Tl2ZnTiS4 (C2/m) / PET-MAD-S 1.6 (machine-learned potential) / lowest optical phonon at the zone centre (negative if imaginary) -40.92 cm⁻¹
orthorhombic Ti2PbSrO6 (Pmm2), +3.6% [010] uniaxial strain, lateral dimensions fixed / PBE (remark: doubtful) / hole mass (harmonic mean over directions) 1.481 m_e
rhombohedral AlBN2 (R3m), ε_[0001] = +0.5%, uniaxial / HSE06@PBE / calculated band gap 4.43 eV
tetragonal NbTaMgO6 (P-421m), +3% (100) biaxial strain, out-of-plane dimension fixed / PBEsol / hole mass (harmonic mean over directions) 2.130 m_e / energy relative to the unstrained cell 26.12 meV/atom / mean in-plane stress, positive in tension 11.50 GPa
hexagonal Sb2Si3O9 (P63/m) / PBE+D3 / energy of formation -2.15 eV per atom
orthorhombic Sn4CdBa3O12 (Pmm2), lattice fixed to that of Ba3SrSn4O12 / HSE06@PBE / calculated band gap 2.37 eV
orthorhombic copper iron tin sulphide (Fmm2) / PBE / longest distance from Fe to its first shell of neighbours 2.291 Å
rhombohedral Sr2BN2Br (R-3m), -2% equibiaxial strain in (0001) / PET-OMat-S (machine-learned potential) / energy relative to the unstrained cell 5.266 meV/atom / mean in-plane stress, positive in tension -1.924 GPa
rhombohedral SnPbSeTe (R3m), -3.6% equibiaxial strain in (0001) / PBE (remark: doubtful: the gap is so narrow that the bands may be crossed or inverted) / calculated smallest direct gap 0.269 eV
S (P3121) / CHGNet 0.3.0+D3(BJ) (machine-learned potential) (remark: without LO-TO splitting) / top optical phonon 474 cm⁻¹ [measured: S (orthorhombic S8, Fddd): highest zone-centre phonon = 470 cm⁻¹ (powder, Raman)]
platinum, -1.2% equibiaxial strain in (111) / BLYP / volume 16.4 Å³ per atom [measured: unstrained Pt (Fm-3m): volume = 15.09 Å³/atom (diffraction)]
VBGe2 (P3m1) / LDA / volume 14.3 Å³ per atom
trigonal Mg3SSe2 (P3m1) / GW (G0W0 from LDA) / calculated smallest direct gap 3.708 eV
seifertite (silicon(IV) oxide) (Pbcn) / PBEsol / density 4.314 g/cm³ / mean distance to the nearest neighbour 1.769 Å / lattice constant a 4.082 Å / lattice constant b 5.041 Å / lattice constant c 4.496 Å / mean distance from the Si site to its 6 nearest neighbours 1.787 Å [measured: density = 4.3 g/cm³ (seifertite), a = 4.099, b = 5.018, c = 4.547 Å (powder, on the paper's own axes)]
Na4RuIrO6 (C2), at 6 GPa / PBE / largest spin moment on one atom 1.506 μB
rhombohedral ordered Cd0.5Zn0.5S0.75Se0.25 (R3m) / WC / calculated band gap 0.35 eV